{"formula": "Nb4Ta2C3N3", "sg": "P3m1", "xc": "MACE-MPA-0 (machine-learned potential)", "volume per atom [Å3/atom]": 11.1}
{"formula": "Al9Nb2Ta", "sg": "Fmmm", "xc": "OFR2", "volume per atom [Å3/atom]": 15.6}
{"formula": "BaSrCuAg", "sg": "F-43m", "xc": "LDA", "volume per atom [Å3/atom]": 27.1}
{"formula": "YRu2Ga3", "sg": "P6/mmm", "xc": "LDA", "volume per atom [Å3/atom]": 16.3}
{"formula": "TiAl3-type Ni3Ta", "case": "+2.4% equibiaxial strain in (100)", "xc": "LDA", "volume per atom [Å3/atom]": 11.8, "measured": "unstrained Ni3Ta (I4/mmm): volume 12.26 Å³/atom (diffraction)"}
{"formula": "Sn4Ni", "sg": "I4/mmm", "case": "-2.4% equibiaxial strain in (001)", "xc": "HSE06", "volume per atom [Å3/atom]": 22.6}
{"formula": "Sn4HfS4Se6", "sg": "P3m1", "xc": "PET-OMAD-S+D3(BJ) (machine-learned potential)", "volume per atom [Å3/atom]": 22.5}
{"formula": "AlGaPSb", "sg": "Pmm2", "xc": "PET-MAD-S 1.6 (machine-learned potential)", "volume per atom [Å3/atom]": 24.5}
{"formula": "Al4O4I3Br", "sg": "Cm", "xc": "rVV10", "volume per atom [Å3/atom]": 19.6}
{"formula": "PdPt6Ti", "sg": "P4/mmm", "xc": "HSE06", "volume per atom [Å3/atom]": 15.0}
{"formula": "Zn5SSe4", "sg": "I-4m2", "xc": "PET-MAD-S 1.6 (machine-learned potential)", "volume per atom [Å3/atom]": 22.1}
{"formula": "PdK2H6", "sg": "Fm-3m", "xc": "PBEsol", "volume per atom [Å3/atom]": 14.6}
{"formula": "B4AlSb3As2", "sg": "Imm2", "xc": "HSE06", "volume per atom [Å3/atom]": 17.9}
{"formula": "magnesium cyanamide", "sg": "P6_3/mmc", "xc": "OFR2", "volume per atom [Å3/atom]": 10.7}
{"formula": "CrB-type YSi", "sg": "Cmcm", "xc": "HSE06", "volume per atom [Å3/atom]": 21.5}
{"formula": "SnSr6GeO2", "sg": "Fm-3m", "xc": "r2SCAN0", "volume per atom [Å3/atom]": 26.4}
{"formula": "AgAuRb2Te2", "sg": "C2/m", "xc": "PBEsol", "volume per atom [Å3/atom]": 39.8}
{"formula": "zinc hexafluorotitanate", "sg": "Fm-3m", "case": "-3% equibiaxial strain in (001)", "xc": "r²SCAN", "volume per atom [Å3/atom]": 13.9}
{"formula": "Ti3S4Te2", "sg": "P3m1", "xc": "r2SCAN+D3(BJ)", "volume per atom [Å3/atom]": 21.7}
{"formula": "Ni2AuSi", "sg": "I4/mcm", "xc": "r²SCAN", "volume per atom [Å3/atom]": 12.7}
{"formula": "ordered Cd0.75Zn0.25Te", "sg": "P-43m", "xc": "vdW-DF2", "volume per atom [Å3/atom]": 37.6}
{"formula": "SrBaS2O8", "sg": "R-3", "xc": "r²SCAN", "volume per atom [Å3/atom]": 14.6}
{"formula": "Zn2MgTe3", "sg": "P3m1", "xc": "PBEsol", "volume per atom [Å3/atom]": 29.6}
{"formula": "BaSiP2O8", "sg": "C2/m", "case": "1.5 GPa", "xc": "r2SCAN+D4", "volume per atom [Å3/atom]": 12.1}
{"formula": "BaCu3In", "sg": "I4mm", "xc": "PET-MAD-S 1.6 (machine-learned potential)", "volume per atom [Å3/atom]": 21.3}
{"formula": "GaCa3O", "sg": "Pm-3m", "xc": "r2SCAN+rVV10", "volume per atom [Å3/atom]": 21.7}
{"formula": "VCsS3", "sg": "C222_1", "xc": "PET-OMat-S (machine-learned potential)", "volume per atom [Å3/atom]": 27.8}
{"formula": "V3S2Se3Te", "sg": "Cm", "xc": "optPBE-vdW", "volume per atom [Å3/atom]": 21.2}
{"formula": "rocksalt indium arsenide", "sg": "Fm-3m", "case": "+2% equibiaxial strain in (001)", "xc": "PBEsol", "volume per atom [Å3/atom]": 23.3, "measured": "unstrained InAs (F-43m): volume 27.79 Å³/atom (diffraction)"}
{"formula": "In3NAs2", "sg": "I-4m2", "xc": "LDA", "volume per atom [Å3/atom]": 22.8}
{"formula": "gamma-tellurium dioxide", "xc": "AM05", "volume per atom [Å3/atom]": 15.9, "measured": "volume 15.23 Å³/atom (diffraction)"}
{"formula": "Ta2V3", "sg": "Fmmm", "xc": "r²SCAN", "volume per atom [Å3/atom]": 15.3}